| formula | space group | experiment | method | calculated bandgap energy [eV] |
|---|---|---|---|---|
| BaSrInSbO6 | F-43m | - | HSE06 | 3.01 |
| Na5H7Se4O18 | P-1 | - | DD-RSH-CAM with spin-orbit coupling | 9.08 |
| Ba2Fe2OS2F2 | I4/mmm | - | HSE06 | 3.18 |
| Cs3GaO3 | C2/m | - | an optimally tuned hybrid with spin-orbit coupling | 5.19 |
| ordered Hg0.2Cd0.8Te | R3m | Hg0.2Cd0.8Te (alloy, F-43m): band gap = 1.05 eV (300 K, optical transmission) | HSE06+D3 | 1.13 |
| YRhGa | Pnma | - | r2SCAN | 0.00 |
| NaTlO2 | R-3m | - | HSE06 | 1.84 |
| Ag2HgGeTe4 | I-4 | - | HSE06 | 0.55 |
| Rb2Ti2O5 | C2/m | - | HSE06 | 5.26 |
| Ba3Zn3Ga2 | Cmcm | - | r2SCAN | 0.00 |
| BaPO3F | P21/c | - | HSE06 | 7.32 |
| Ag2HgSiSe2S2 | C2 | - | DD-r2SCANH with spin-orbit coupling | 1.38 |
| Fe6CoAl | R-3m | - | r2SCAN | 0.00 |
| ordered Hg0.8Cd0.2Se0.8S0.2 | Imm2 | - | r2SCAN | 0.00 |
| SrAl2O4 | P21 | band gap = 6.5 eV | r2SCANh | 5.79 |
| Li3Rh2In3 | R3m | - | r2SCAN | 0.00 |